Computed values

crystal  symmetry  system  theory  volume per atom [Å³ per atom]  observed
Ga3Al2P2Sb3  R3m  +1% biaxial strain in the (0001) plane  HSE06 hybrid DFT  26  -
NaAgPtH6  P312  -  M06-SX  12  -
Y6Co4NiPd  I4/mmm  +2.4% uniaxial strain along [100]  r2SCAN meta-GGA  20  -
PbGe4C  I-4m2  at 3 GPa  mBEEF  20  -
In2Ga2As3Sb  P3m1  -1% biaxial strain in the (0001) plane  r2SCAN meta-GGA  27  -
V2Sn  I4/mmm  at 3 GPa  GGA-PBEsol  15  -
ordered Ge0.25Si0.75  Pmma  +1% uniaxial strain along [100]  GGA-PBEsol  21  -
ScGaCO  R-3m  -  SevenNet-l3i5+D3(BJ) (machine-learned potential)  12  -
La2Ni2I  P-6m2  -  SCAN  26  -
PbBeZn2S4  P3m1  -  GGA-PBEsol  21  -
Sr4SbPBr2  I-4m2  at 1 GPa  r2SCAN meta-GGA  33  -
RbAcTe2  P6_3/mmc  -  r2SCAN+D4+SOC  43  -
scheelite-type strontium molybdate  I4_1/a  +1.5% biaxial strain in the (100) plane  r2SCAN+rVV10  15  unstrained SrMoO4 (I41/a): volume = 14.71 Å³/atom (diffraction)
D022 tantalum trialuminide  -  -  r2SCAN meta-GGA  16  volume = 15.75 Å³/atom (293 K, diffraction)
Hf2AlSi2  Immm  -  GGA-PBEsol  16  -
InHgBi2Sb2  Pm  -  HSE06 hybrid DFT  31  -
NbGa3  I4/mmm  -  HSE06 hybrid DFT  16  volume = 15.69 Å³/atom (diffraction)
ZrTiZnN  P2/m  -  PET-OMat-S (machine-learned potential)  15  -
1T-hafnium disulphide  P-3m1  +2% uniaxial strain along [1-100]  rev-vdW-DF2  22  -
PbSn2ZnSe3S  Cm  -  r2SCAN+rVV10+SOC  27  -
Na2TiO3  C2/c  -  SevenNet-l3i5 (machine-learned potential)  14  -
chalcopyrite copper gallium selenide  -  +0.5% biaxial strain in the (100) plane  r2SCAN+D4  22  unstrained CuGaSe2 (I-42d): volume = 21.76 Å³/atom (293 K, diffraction)
CdHgZnTe3  P3m1  -  r2SCAN meta-GGA  33  -
La2PbTiO6  R-3  -  MS0  15  -